compound, space group, system, method, remark, result, measured
ZrCu2Ni2Ga, #44, -0.5% biaxial strain in the (001) plane, PET-OMat-S (machine-learned potential), without LO-TO splitting, highest phonon wavenumber at q = 0 (without LO–TO splitting) 363 cm-1, -
ordered Ge0.25Si0.75, #63, -1.5% biaxial strain in the (001) plane, HLE17, -, calculated lowest direct band-gap energy E_dir 1.222 eV, -
PtNiCuAl3, P3m1, -2.4% uniaxial strain along [1-100], DFT-r2SCAN, -, resistivity ρ at 300 K 9.7 μΩ·cm, -
GaAl2As3, #119, +2.4% biaxial strain in the (110) plane, GFN1-xTB (tight binding), -, total energy per atom referenced to zero strain 6.043 meV/atom; avg. in-plane stress (+ = tension) 1.724 GPa, -
BaHfP2O8, P-3m1, -0.75% biaxial strain in the (0001) plane, DFT-PBEsol, -, mean atomic volume 14.7 Å3/atom, -
Pd3Al2GaO6, #12, -, DFT-PBEsol, -, heat of formation -1.80 eV per atom, -
K3La2YTe6, #12, -, DFT (LDA), -, mean atomic volume 34.9 Å3/atom, -
PbGe2SSeTe, #107, -, DFT-PBEsol, -, mean atomic volume 24.9 Å3/atom, -
Ag2Zn, #139, +2.4% biaxial strain in the (100) plane, DFT-PBEsol, -, lowest q = 0 optical phonon frequency ν_opt (minus sign if imaginary) 79.24 cm-1, -
CdSnSiO5, #15, -, r2SCAN+D3(BJ)-ATM, -, heat of formation -2.20 eV per atom, -
SiP, #166, at 1.5 GPa, r2SCAN+D3(BJ), -, lowest q = 0 optical phonon frequency ν_opt (minus sign if imaginary) 116.5 cm-1, -
BaInBi, #156, -, DFT-r2SCAN, -, mean atomic volume 38.0 Å3/atom, -
Ta2Nb4C3N3, #156, -, DFT-PBEsol, -, c33 644.8 GPa; c44 127.4 GPa; ν (Hill average) 0.281; longitudinal sound velocity vl (polycrystalline) 7.293 km s⁻¹; transverse acoustic velocity vT in polycrystalline form 4.028 km s⁻¹; θD from the mean sound velocity 606.6 K, -
MgLu2GeO6, #146, -2.4% biaxial strain in the (0001) plane, TASK, -, calculated lowest direct band-gap energy E_dir 6.537 eV, -
L21 MnRh2Sb, -, -, DFT-PBEsol, -, heat of formation -0.26 eV per atom, -
CaAg2Se2, P-3m1, on the lattice of CaAg2Te2, r2SCAN50, -, calculated energy gap 3.61 eV, -
ordered In0.2Ga0.2Al0.6P, #44, "+1% biaxial strain in the (001) plane, other dimensions held", DFT-PBEsol, -, lowest q = 0 optical phonon frequency ν_opt (minus sign if imaginary) 64.92 cm-1; direction-averaged optical dielectric constant 9.339; n∞ (orientational average) 3.056, -
Au3Al, #166, -, DFT-PBEsol, -, ρ0 × λ (∥ c) 18.47 10⁻¹⁶ Ω m², -
KTlGeCl6, #216, -, PET-OMat-S (machine-learned potential), -, incompressibility 11 GPa, -
HfIrPtNi, #47, -, DFT-PBEsol, -, total magnetic moment per atom 0.03 μB/atom, -
TaMoSSe3, #156, -, HSE06+D3(BJ), -, heat of formation -0.92 eV per atom, -
Ca2CdO3, #71, -, HSE03, -, calculated energy gap 1.91 eV, -
ordered AlTlS0.5Se1.5, #156, -1% biaxial strain in the (0001) plane, DFT-r2SCAN, -, lowest q = 0 optical phonon frequency ν_opt (minus sign if imaginary) 30.89 cm-1, -
Ni5Ag3, Cmmm, -, PBEsol+SOC, -, mean density of states in a window of roughly ±0.2 eV centred on EF 1.418 states/eV per atom; largest local magnetic moment (spin contribution) 0.508 μ_B; largest magnitude of the atomic orbital moment μL 0.058 μ_B, -
Cs5AgCl4, I4/mmm, -0.8% uniaxial strain along [001], DFT-r2SCAN, without LO-TO splitting, highest phonon wavenumber at q = 0 (without LO–TO splitting) 139 cm-1, -
cubic InN, -, -0.8% biaxial strain in the (001) plane, GFN1-xTB (tight binding), -, mean atomic volume 17.3 Å3/atom, unstrained InN (P63mc): volume = 15.39 Å³/atom (diffraction)
Cu7AgP4, P-43m, -, DFT-r2SCAN, -, heat of formation -0.05 eV per atom, -
AlN, #160, +1.6% uniaxial strain along [0001], MEAM (force field), -, total energy per atom referenced to zero strain 2.128 meV/atom; longitudinal stress in uniaxial tension (+) or compression (−) 4.130 GPa, -
Sc5Rh, C2/m, -, DFT-PBEsol, -, incompressibility 68 GPa, -
pyrite-type SnO2, Pa-3, +1% uniaxial strain along [111], DFT-HSE06, -, calculated energy gap 2.60 eV, "unstrained SnO2 (phase not stated): band gap = 3.6 eV (bulk, approximate)"
ordered Al0.5In0.5P0.5Sb0.5, #8, -, DFT-r2SCAN, -, mean atomic volume 27.0 Å3/atom, -
ordered In0.4Ga0.4Al0.2As, #119, +1.6% biaxial strain in the (001) plane, DFT-HSE06, -, length of lattice vector a 4.196 angstrom; c 28.91 angstrom; D_calc 5.029 g/cc; mean NN distance 2.522 angstrom; smallest first-neighbour distance of gallium 2.498 angstrom; longest Ga–neighbour distance in the first coordination sphere 2.504 angstrom, -